Task: estimate the r²SCAN result for monoclinic rubidium lithium copper oxide (Rb$_{4}$LiCuO$_{4}$) (C2/m).
Answer: volume per atom 16.9 A^3/atom

Q: What does r²SCAN give for trigonal strontium beryllium oxide (Sr$_{2}$Be$_{3}$O$_{5}$) (P321)?
A: The volume per atom is 12.4 A^3/atom.

Q: What does r²SCAN give for orthorhombic IrAgPb intermetallic (Pnma)?
A: The volume per atom is 19.7 A^3/atom.

Task: estimate the r2SCAN+rVV10 result for tetragonal beryllium gallium aluminum telluride (BeGaAlTe$_{4}$) (I-4).
Answer: volume per atom 28.5 A^3/atom

Q: What does r2SCAN+U give for trigonal Al$_{2}$VO$_{4}$(PO$_{4}$) (P3$_{1}$21)?
A: The volume per atom is 14.1 A^3/atom.

Task: estimate the r²SCAN result for tetragonal Sm$_{2}$Mg$_{3}$Os intermetallic (P4/mmm).
Answer: volume per atom 24.6 A^3/atom

Q: What does r²SCAN give for tetragonal BaSr$_{6}$Pd intermetallic (I4/m)?
A: The volume per atom is 49.0 A^3/atom.

Q: What does r²SCAN give for cubic barium copper niobium oxide (Ba$_{2}$CuNbO$_{6}$) (Fm-3m)?
A: The volume per atom is 13.1 A^3/atom.

Q: What does r2SCAN+rVV10 give for monoclinic Te$_{15}$Br$_{2}$Cl$_{2}$ (C2)?
A: The volume per atom is 36.2 A^3/atom.

Task: estimate the r2SCAN+rVV10 result for tetragonal EuSO$_{4}$ (I4$_{1}$/a).
Answer: volume per atom 12.5 A^3/atom

Q: What does r2SCAN+U give for monoclinic sodium titanium chloride (Na$_{3}$TiCl$_{6}$) (P2$_{1}$/c)?
A: The volume per atom is 23.0 A^3/atom.

Q: What does r²SCAN give for hexagonal sodium calcium gallium phosphide (Na$_{3}$Ca$_{3}$GaP$_{4}$) (P6$_{3}$mc)?
A: The volume per atom is 23.1 A^3/atom.
In experiments on it, the volume is 23.31 Å³/atom (200 K, diffraction).

Q: What does r²SCAN give for cubic CaCu$_{4}$In intermetallic (F-43m)?
A: The volume per atom is 15.5 A^3/atom.

Task: estimate the PBE result for Ta7Ni (Pm-3).
Answer: volume per atom 17.6 A^3/atom

Q: What does r2SCAN+D4 give for triclinic AuXeF$_{7}$ (P1)?
A: The volume per atom is 17.0 A^3/atom.

Task: estimate the r2SCAN+U result for CsFe(SeO4)2 (C2/m).
Answer: volume per atom 18.3 A^3/atom

Task: estimate the r²SCAN result for VCrMnAl (F-43m).
Answer: volume per atom 13.1 A^3/atom

Q: What does r2SCAN+U give for Y3Fe2B3O12 (Ia-3d)?
A: The volume per atom is 9.7 A^3/atom.

Q: What does PBE+U give for Sr2CoMoO6 (C2/m)?
A: The volume per atom is 12.7 A^3/atom.

Task: estimate the r2SCAN+D4 result for triclinic VBrOF$_{6}$ (P-1).
Answer: volume per atom 15.6 A^3/atom

Task: estimate the PBEsol result for trigonal potassium barium tantalum sulfide (KBaTa$_{2}$S$_{6}$) (P-3m1).
Answer: volume per atom 23.1 A^3/atom

Task: estimate the r2SCAN+rVV10 result for NaPdBr3 (R-3).
Answer: volume per atom 26.2 A^3/atom

Task: estimate the r²SCAN result for trigonal calcium manganese arsenide (CaMn$_{2}$As$_{2}$) (P-3m1).
Answer: volume per atom 21.6 A^3/atom

Q: What does r2SCAN+U give for orthorhombic potassium barium iron oxide (KBaFeO$_{3}$) (Cmce)?
A: The volume per atom is 17.9 A^3/atom.
Experiment gives it a volume of 17.81 Å³/atom (diffraction).